Calculated properties

In experiments on unstrained TiH2 (Fm-3m), the band gap is 0 eV (metallic, no gap). We ran DFT (PBE) on ε-TiH2 (space group I4/mmm) (+2.25% shear strain between [001] and [110]) and found that its calculated energy band gap is 0.00 eV.
Measurements on HfNi2Al (Fm-3m) find a band gap of 0 eV (a metal, no gap). When Heusler HfNi2Al (space group Fm-3m) is calculated with DFT (LDA), the calculated energy band gap is 0.00 eV.
As measured, K (bcc, Im-3m) at ambient pressure has a band gap of 0 eV (a metal, no gap). We ran DFT (LDA) on body-centered cubic K (pressure: 6 GPa) and found that its calculated energy band gap is 0.00 eV.
We ran rSCAN on antifluorite Na2Se and found that its calculated energy band gap is 2.57 eV.